Simulation summary

Compound & Symmetry & System & Method & Remark & Result & measured \\
\hline
rhombohedral Ru$_4$Mn$_2$MoZr & No. 166 & -1.5% isotropic strain within the (0001) plane & PBEsol & - & ε$_⊥$ (normal to the (0001) plane) 1.238 % & - \\
orthorhombic Pb$_2$Zn$_3$Ni$_3$ & No. 25 & at the lattice parameters of Ni$_3$Zn$_3$Sn$_2$ & PBE & - & electronic density of states near the Fermi level (within about 0.2 eV) 0.446 states/eV per atom & - \\
cubic PdNi$_3$ & No. 225 & under 8 GPa & PBE & - & electronic density of states near the Fermi level (within about 0.2 eV) 1.497 states/eV per atom; spin polarization near E$_F$ -59.96 %; maximum local spin moment 0.634 μ_B & - \\
hexagonal PbZnS$_2$ & No. 187 & - & HSE06 & - & calculated minimum vertical band gap 0.997 eV & - \\
trigonal Al$_3$Ga$_3$P$_2$As$_4$ & No. 156 & - & PBE & - & orientationally averaged effective hole mass (harmonic average) 0.207 m_e & - \\
ZrGeTe & P4/nmm & +1.2% uniaxial strain along [001] & PET-OMat-S+D3(BJ) (machine-learned potential) & - & lowest Γ-point phonon frequency excluding acoustic modes (imaginary reported as negative) 99.17 1/cm & - \\
orthorhombic Ga$_2$ScY$_3$N$_6$ & No. 47 & - & LDA & doubtful: it includes the strain energy of another functional's geometry & E$_{form}$ -1.4 eV atom⁻¹ & - \\
ZrCoGeSi & Pm & - & PBEsol & - & electronic density of states near the Fermi level (within about 0.2 eV) 0.541 states/eV per atom & - \\
trigonal Nb$_2$C & No. 164 & -0.75% axial strain in the [11$\bar{2}$0] direction & PET-OMAD-S (machine-learned potential) & - & E$_{strain}$ 0.762 meV/atom; longitudinal stress in uniaxial tension (+) or compression (−) -2.103 GPa & - \\
cubic Ti$_2$SrBaO$_6$ & No. 225 & - & GLLB-SC & - & calculated band-gap energy 3.7 eV & Ba0.5Sr0.5TiO3 (alloy, Pm-3m): optical gap 3.05 eV (film, spin-coated at 5500 rpm on Si, annealed at 850 C, Tauc plot from reflectance) \\
CdGeTe2 & I4/mcm & - & rev-vdW-DF2 & - & mass density 6.523 g cm⁻³; average nearest-neighbor distance ⟨d$_{NN}$⟩ 2.916 Å; lattice parameter a 8.022 Å; c 6.966 Å; mean bond length between the Te site and its 2 nearest neighbours 2.754 Å & - \\
orthorhombic CoCuLa$_4$O$_8$ & No. 65 & - & PBE+U & - & volume per atom 15 Å^3/atom & - \\
bulk Janus 3R-MoSSe & - & - & optB88-vdW & - & volume per atom 20 Å^3/atom & - \\
trigonal ordered Cd$_{0.75}$Hg$_{0.25}$S & No. 156 & -2% axial strain in the [11$\bar{2}$0] direction & PBE0@PBE & - & calculated minimum vertical band gap 2.125 eV & - \\
CuPt-ordered Ga2PAs & R3m & - & PBEsol & without LO-TO splitting & highest optical phonon frequency at Γ 350 1/cm & - \\
Pb2HfTiO6 & P4mm & - & PBEsol+U & - & volume per atom 13 Å^3/atom & - \\
tetragonal Fe$_3$VN & No. 123 & -1% isotropic strain within the (110) plane & PBEsol & doubtful & electronic density of states near the Fermi level (within about 0.2 eV) 0.940 states/eV per atom; spin polarization near E$_F$ -5.51 %; maximum local spin moment 2.208 μ_B; E$_{strain}$ 3.359 meV/atom; mean biaxial stress (tension positive) -5.318 GPa & - \\
orthorhombic NiSrBaF$_6$ & No. 41 & - & PBE+U & - & maximum local spin moment 1.810 μ_B & - \\
rock-salt HgTe & No. 225 & - & PBE & - & volume per atom 29 Å^3/atom & HgTe (F-43m): volume 33.70 Å³/atom (diffraction) \\
trigonal PbSnCaCl$_6$ & No. 149 & +2.4% biaxial strain in (0001), no Poisson relaxation & HSE06@PBE & - & calculated band-gap energy 3.7 eV & - \\
hexagonal LaLi$_4$Rb & No. 191 & -3% axial strain along [0001] at fixed cross-section & r2SCAN+rVV10 & - & calculated band-gap energy 0.0 eV & - \\
orthorhombic VTiGe$_2$Si$_2$ & No. 22 & +1.6% axial strain in the [100] direction & PET-OMAD-S (machine-learned potential) & - & volume per atom 14 Å^3/atom & - \\
monoclinic Ti$_2$ZrO$_6$ & No. 5 & +1.5% isotropic strain within the (100) plane & HSE06 & - & calculated band-gap energy 5.3 eV & - \\
rhombohedral ZrCdO$_3$ & No. 161 & - & r2SCAN & - & lowest Γ-point phonon frequency excluding acoustic modes (imaginary reported as negative) 90.69 1/cm & - \\